Ca4SeTe3 [Cmmm] was studied in HSE12s, where its calculated band gap Eg equals 2.34 eV.
BaZrSe2 [P63/mmc, #194] was studied in HSE06 hybrid DFT, where its calculated band gap Eg equals 0.00 eV.
Experiment gives unstrained Ti (P63/mmc) a band gap of 0 eV (a metal, no gap). α-Ti [P63/mmc, #194] (under +3.6% shear between [0001] and [11-20]) was studied in HSE06 hybrid DFT, where its calculated band gap Eg equals 0.00 eV.
Within HSE06 hybrid DFT, K2CaPbBr6 [R3, #146] is found to have a calculated band gap Eg of 4.77 eV.
Within r2SCAN meta-GGA, Pb5SnS4Se2 [P-3m1] (+1.2% biaxial strain in the (11-20) plane) is found to have a calculated band gap Eg of 0.40 eV.
TiPd5 [Cmmm, #65] was studied in HSE06 hybrid DFT, where its calculated band gap Eg equals 0.00 eV.
In experiments on unstrained ScCuO2 (phase not stated), the optical gap is 3.3 eV. Within mBEEF, hexagonal delafossite ScCuO2 (under +3.38% shear between [0001] and [11-20]) is found to have a calculated band gap Eg of 2.70 eV.
Within HSE06 hybrid DFT, Ta5Ru [C2/m] (+1.5% uniaxial strain along [010]) is found to have a calculated band gap Eg of 0.00 eV.
Within r2SCAN0, Ga4Al3NAs6 [R3m, #160] is found to have a calculated band gap Eg of 1.28 eV.
RbIrSe2 [R3m, #160] (lattice fixed to that of KIrSe2) was studied in revPBE0, where its calculated band gap Eg equals 2.75 eV.
MnCo [P4/mmm, #123] was studied in SOGGA, where its calculated band gap Eg equals 0.00 eV.
IrCoCuAl [F-43m, #216] was studied in HSE06 hybrid DFT, where its calculated band gap Eg equals 0.00 eV.
When CuWO4 (P-1) is measured, the optical gap is 2.3 eV (from a fit that assumes an indirect gap, at room temperature, by optical absorption, on a single crystal). Within r2SCAN meta-GGA, triclinic CuWO4 (remark: not the ground state) is found to have a calculated band gap Eg of 0.81 eV.
SnB2TiS6 [R-3] (+0.5% biaxial strain in the (0001) plane) was studied in TM, where its calculated band gap Eg equals 0.22 eV.
Within HSE06 hybrid DFT, GaB2N2P [I-4m2, #119] (-1.5% biaxial strain parallel to (110)) is found to have a calculated band gap Eg of 1.77 eV.
Cd2HgZn3Se6 [P3m1, #156] was studied in revPBE0, where its calculated band gap Eg equals 1.93 eV.